First-principles data

When tetragonal Si$_3$Ge$_2$Sn in I$\bar{4}$m2, tetragonal is calculated with PBEsol, the polycrystalline shear modulus in the Voigt-Reuss-Hill approximation is 45.36 GPa, the aggregate Young's modulus Y (VRH) is 113.0 GPa, the C11 is 137.8 GPa, the C12 is 34.55 GPa, the C13 is 50.17 GPa and the C33 is 118.8 GPa.

We ran HSE06 on trigonal Eu$_3$Mg$_2$Cu$_2$P$_4$ in P$\bar{3}$m1, trigonal and found that its polycrystalline shear modulus in the Voigt-Reuss-Hill approximation is 48.27 GPa, its aggregate Young's modulus Y (VRH) is 115.5 GPa, its C11 is 140.8 GPa, its C12 is 36.86 GPa, its C13 is 30.82 GPa and its C33 is 100.7 GPa.

When tetragonal Tl$_2$SeBr$_6$ in I4/m, tetragonal is calculated with LDA, the polycrystalline shear modulus in the Voigt-Reuss-Hill approximation is 6.86 GPa, the aggregate Young's modulus Y (VRH) is 18.99 GPa, the C11 is 46.45 GPa, the C12 is 12.19 GPa, the C13 is 21.99 GPa and the C33 is 38.75 GPa.

We ran Stillinger-Weber (force field) on Cd2Hg3Te5 in R3m and found that its polycrystalline shear modulus in the Voigt-Reuss-Hill approximation is 16.51 GPa, its aggregate Young's modulus Y (VRH) is 43.85 GPa, its C11 is 66.61 GPa, its C12 is 31.53 GPa, its C13 is 29.20 GPa and its C33 is 68.79 GPa.

We ran N12 on tetragonal Cs$_2$CaCdBi$_2$ in P$\bar{4}$m2, tetragonal and found that its polycrystalline shear modulus in the Voigt-Reuss-Hill approximation is 8.19 GPa, its aggregate Young's modulus Y (VRH) is 20.41 GPa, its C11 is 33.32 GPa, its C12 is 6.87 GPa and its C13 is 7.74 GPa.

When Sn2SiS2Se4 in P3m1 is calculated with PET-OMAD-S+D3(BJ) (machine-learned potential), the polycrystalline shear modulus in the Voigt-Reuss-Hill approximation is 23.97 GPa, the aggregate Young's modulus Y (VRH) is 61.19 GPa, the C11 is 119.6 GPa, the C12 is 42.56 GPa, the C13 is 25.33 GPa and the C33 is 43.49 GPa.

We ran PET-OMat-S (machine-learned potential) on tetragonal BaIn$_4$GeSi$_2$ in P4/mmm, tetragonal (remark: doubtful: it relaxed to a cell whose proportions differ from the given one's by over 8%) and found that its polycrystalline shear modulus in the Voigt-Reuss-Hill approximation is 6.93 GPa, its aggregate Young's modulus Y (VRH) is 19.47 GPa, its C11 is 42.03 GPa, its C12 is 26.95 GPa, its C13 is 31.63 GPa and its C33 is 44.62 GPa.

When monoclinic Zn$_7$Se$_4$S$_2$Te in Cm, monoclinic is calculated with PET-OMAD-S (machine-learned potential), the polycrystalline shear modulus in the Voigt-Reuss-Hill approximation is 28.67 GPa, the aggregate Young's modulus Y (VRH) is 74.67 GPa, the highest Gamma-point phonon wavenumber of the calculated cell is 318.9 1/cm, the energy relative to the composition-weighted average of Zn$_7$Se$_6$Te and Zn$_7$S$_6$Te in their Imm2 forms is 2.716 meV/atom, the ν$_{VRH}$ is 0.302 and the longitudinal acoustic velocity (polycrystalline average) is 4.422 km/s.

When K2PtCl4 in P4/mmm is calculated with PBEsol, the polycrystalline shear modulus in the Voigt-Reuss-Hill approximation is 8.24 GPa, the aggregate Young's modulus Y (VRH) is 20.74 GPa, the C11 is 30.61 GPa, the C12 is 6.05 GPa and the C13 is 7.90 GPa.

When tetragonal BaMg$_4$Ge$_3$ in P4/mmm, tetragonal is calculated with PET-OMAD-S (machine-learned potential), the polycrystalline shear modulus in the Voigt-Reuss-Hill approximation is 34.35 GPa, the aggregate Young's modulus Y (VRH) is 82.60 GPa, the C11 is 93.82 GPa, the C12 is 18.35 GPa, the C13 is 28.02 GPa and the C33 is 80.09 GPa.

We ran PBEsol on MgGeBi2 in I-42d and found that its polycrystalline shear modulus in the Voigt-Reuss-Hill approximation is 11.09 GPa, its aggregate Young's modulus Y (VRH) is 30.20 GPa, its C11 is 48.32 GPa, its C12 is 31.83 GPa, its C13 is 31.19 GPa and its C33 is 42.96 GPa.

When MgZn3SeTe2S in Pm is calculated with PET-OMat-S (machine-learned potential), the polycrystalline shear modulus in the Voigt-Reuss-Hill approximation is 19.82 GPa, the aggregate Young's modulus Y (VRH) is 51.92 GPa, the ν$_{VRH}$ is 0.310, the longitudinal acoustic velocity (polycrystalline average) is 3.968 km/s, the polycrystalline shear wave velocity is 2.083 km/s and the Debye characteristic temperature from elastic data is 232.2 K.

We ran PET-OMAD-S (machine-learned potential) on B2 CoAl and found that its polycrystalline shear modulus in the Voigt-Reuss-Hill approximation is 114.3 GPa, its aggregate Young's modulus Y (VRH) is 283.0 GPa, its C11 is 287.0 GPa, its C12 is 126.5 GPa, its C44 is 144.9 GPa and its highest Gamma-point phonon wavenumber of the calculated cell is 391.4 1/cm. When it is measured, the Young's modulus is 294 GPa (B2).

When TaAsO5 in P4/nmm is calculated with PBEsol, the polycrystalline shear modulus in the Voigt-Reuss-Hill approximation is 65.18 GPa, the aggregate Young's modulus Y (VRH) is 168.9 GPa, the C11 is 291.1 GPa, the C12 is 59.43 GPa, the C13 is 85.78 GPa and the C33 is 205.0 GPa.

We ran PET-OMAD-S (machine-learned potential) on cubic NbVW$_2$ in Fm$\bar{3}$m, cubic and found that its polycrystalline shear modulus in the Voigt-Reuss-Hill approximation is 61.05 GPa, its aggregate Young's modulus Y (VRH) is 167.9 GPa, its C11 is 321.9 GPa, its C12 is 176.5 GPa, its C44 is 54.31 GPa and its ν$_{VRH}$ is 0.376.

We ran MACE-MPA-0 (machine-learned potential) on triclinic Zr$_3$CuAu$_2$Ga$_3$Sn$_3$ in P$\bar{1}$, triclinic and found that its polycrystalline shear modulus in the Voigt-Reuss-Hill approximation is 39.05 GPa, its aggregate Young's modulus Y (VRH) is 103.9 GPa, its highest Gamma-point phonon wavenumber of the calculated cell is 194.7 1/cm, its energy relative to the composition-weighted average of ZrAuGaSn and ZrCuGaSn in their Pmmm forms is 6.485 meV/atom, its ν$_{VRH}$ is 0.330 and its longitudinal acoustic velocity (polycrystalline average) is 4.059 km/s.

When tetragonal V$_2$Co$_3$ in I4/mmm, tetragonal is calculated with PET-OMat-S (machine-learned potential), the polycrystalline shear modulus in the Voigt-Reuss-Hill approximation is 62.57 GPa, the aggregate Young's modulus Y (VRH) is 169.3 GPa, the C11 is 312.8 GPa, the C12 is 89.55 GPa, the C13 is 163.2 GPa and the C33 is 271.9 GPa.

We ran PBEsol on monoclinic SrHfNb$_2$O$_8$ in C2/m, monoclinic and found that its polycrystalline shear modulus in the Voigt-Reuss-Hill approximation is 26.62 GPa, its aggregate Young's modulus Y (VRH) is 67.50 GPa, its highest Gamma-point phonon wavenumber of the calculated cell is 905.9 1/cm, its ν$_{VRH}$ is 0.268, its longitudinal acoustic velocity (polycrystalline average) is 4.168 km/s and its polycrystalline shear wave velocity is 2.346 km/s.

We ran r2SCAN on hcp Fe in P63/mmc (remark: doubtful: two programs disagree under PBEsol) and found that its polycrystalline shear modulus in the Voigt-Reuss-Hill approximation is 198.0 GPa, its aggregate Young's modulus Y (VRH) is 492.6 GPa, its C11 is 588.1 GPa, its C33 is 659.4 GPa, its ν$_{VRH}$ is 0.244 and its longitudinal acoustic velocity (polycrystalline average) is 7.889 km/s. Experiment gives Fe (Im-3m) a shear modulus of 81.6 GPa (293 K, soft) and a longitudinal speed of sound of 5.97 km/s (polycrystal, 300 K, inelastic X-ray scattering). Experiment gives Fe (ferrite (bcc), Im-3m) a Young's modulus of 211 GPa (293 K, dynamic technique). Experiment gives Fe (α, bcc, Im-3m) a Poisson's ratio of 0.28.

We ran PET-OMat-S+D3(BJ) (machine-learned potential) on orthorhombic Cd$_4$ZnS$_3$Se$_2$ in Imm2, orthorhombic and found that its polycrystalline shear modulus in the Voigt-Reuss-Hill approximation is 17.49 GPa, its aggregate Young's modulus Y (VRH) is 47.58 GPa, its ν$_{VRH}$ is 0.360, its longitudinal acoustic velocity (polycrystalline average) is 3.972 km/s, its polycrystalline shear wave velocity is 1.857 km/s and its Debye characteristic temperature from elastic data is 212.4 K.

We ran PET-OMat-S (machine-learned potential) on orthorhombic Ta$_4$CN$_3$ in Cmm2, orthorhombic and found that its polycrystalline shear modulus in the Voigt-Reuss-Hill approximation is 208.4 GPa, its aggregate Young's modulus Y (VRH) is 516.3 GPa, its ν$_{VRH}$ is 0.238, its longitudinal acoustic velocity (polycrystalline average) is 6.453 km/s, its polycrystalline shear wave velocity is 3.782 km/s and its Debye characteristic temperature from elastic data is 560.0 K.

When HgZn3Se2Te2 in Cm is calculated with Stillinger-Weber (force field), the polycrystalline shear modulus in the Voigt-Reuss-Hill approximation is 24.99 GPa, the aggregate Young's modulus Y (VRH) is 66.14 GPa, the ν$_{VRH}$ is 0.323, the longitudinal acoustic velocity (polycrystalline average) is 3.907 km/s, the polycrystalline shear wave velocity is 1.997 km/s and the Debye characteristic temperature from elastic data is 222.5 K.

When rhombohedral CaSc$_2$ZrO$_6$ in R$\bar{3}$, rhombohedral is calculated with MACE-MPA-0 (machine-learned potential), the polycrystalline shear modulus in the Voigt-Reuss-Hill approximation is 66.29 GPa, the aggregate Young's modulus Y (VRH) is 169.3 GPa, the C11 is 245.1 GPa, the C12 is 97.46 GPa, the C13 is 60.15 GPa and the C33 is 219.5 GPa.

We ran PET-MAD-S 1.6+D3(BJ) (machine-learned potential) on orthorhombic Cu$_2$ZnSnSe$_2$S$_2$ in Pmn2$_1$, orthorhombic and found that its polycrystalline shear modulus in the Voigt-Reuss-Hill approximation is 26.14 GPa, its aggregate Young's modulus Y (VRH) is 69.68 GPa, its highest Gamma-point phonon wavenumber of the calculated cell is 323.7 1/cm, its energy relative to the composition-weighted average of Cu$_2$ZnSnS$_4$ and Cu$_2$ZnSnSe$_4$ in their Pmn21 forms is 6.734 meV/atom, its ν$_{VRH}$ is 0.333 and its longitudinal acoustic velocity (polycrystalline average) is 4.458 km/s.

We ran PBEsol on trigonal RbScSnBr$_6$ in P312, trigonal and found that its polycrystalline shear modulus in the Voigt-Reuss-Hill approximation is 3.73 GPa, its aggregate Young's modulus Y (VRH) is 10.11 GPa, its C11 is 24.21 GPa, its C12 is 17.19 GPa and its C13 is 8.83 GPa.

We ran PBEsol on rhombohedral Ca$_2$NBr in R$\bar{3}$m, rhombohedral and found that its polycrystalline shear modulus in the Voigt-Reuss-Hill approximation is 39.23 GPa, its aggregate Young's modulus Y (VRH) is 96.85 GPa, its C11 is 126.8 GPa, its C12 is 37.12 GPa, its C13 is 28.55 GPa and its C33 is 108.0 GPa.

When trigonal NbW$_4$Mo in P3m1, trigonal is calculated with PBEsol, the polycrystalline shear modulus in the Voigt-Reuss-Hill approximation is 135.2 GPa, the aggregate Young's modulus Y (VRH) is 351.4 GPa, the C11 is 465.7 GPa, the C12 is 197.6 GPa, the C13 is 210.6 GPa and the C33 is 453.2 GPa.

We ran PET-OMAD-S (machine-learned potential) on rhombohedral La$_2$AsSe in R$\bar{3}$m, rhombohedral and found that its polycrystalline shear modulus in the Voigt-Reuss-Hill approximation is 18.52 GPa, its aggregate Young's modulus Y (VRH) is 51.28 GPa, its C11 is 102.2 GPa, its C12 is 51.84 GPa, its C13 is 70.43 GPa and its C33 is 77.16 GPa.

We ran SevenNet-l3i5 (machine-learned potential) on orthorhombic TaNbCo in Fmmm, orthorhombic and found that its polycrystalline shear modulus in the Voigt-Reuss-Hill approximation is 41.00 GPa, its aggregate Young's modulus Y (VRH) is 115.7 GPa, its ν$_{VRH}$ is 0.411, its longitudinal acoustic velocity (polycrystalline average) is 4.806 km/s, its polycrystalline shear wave velocity is 1.869 km/s and its Debye characteristic temperature from elastic data is 252.0 K.

When tetragonal PdNi$_2$Ga in P4/mmm, tetragonal is calculated with MACE-MPA-0 (machine-learned potential), the polycrystalline shear modulus in the Voigt-Reuss-Hill approximation is 70.04 GPa, the aggregate Young's modulus Y (VRH) is 183.9 GPa, the C11 is 215.9 GPa, the C12 is 144.8 GPa, the C13 is 129.3 GPa and the C33 is 233.7 GPa.

We ran r2SCAN on α-cristobalite SiO$_2$ and found that its polycrystalline shear modulus in the Voigt-Reuss-Hill approximation is 42.21 GPa, its aggregate Young's modulus Y (VRH) is 63.80 GPa, its C11 is 56.26 GPa, its C12 is 5.46 GPa, its C13 is -9.30 GPa and its C33 is 45.71 GPa. As measured, it has a shear modulus of 39.1 GPa (Hill average of Brillouin-scattering elastic constants), a Young's modulus of 65.17 GPa (α-cristobalite, 298 K, isotropic aggregate average from single-crystal elastic constants), a C11 of 59.4 GPa (Brillouin scattering), a C12 of 3.8 GPa (single crystal, Brillouin scattering), a C13 of -4.4 GPa (single crystal, Brillouin scattering) and a C33 of 42.4 GPa (Brillouin scattering).

We ran SevenNet-l3i5 (machine-learned potential) on BaPdF6 in Fm-3m and found that its polycrystalline shear modulus in the Voigt-Reuss-Hill approximation is 9.63 GPa, its aggregate Young's modulus Y (VRH) is 26.66 GPa, its C11 is 82.39 GPa, its C12 is 16.78 GPa, its C44 is 2.82 GPa and its ν$_{VRH}$ is 0.385.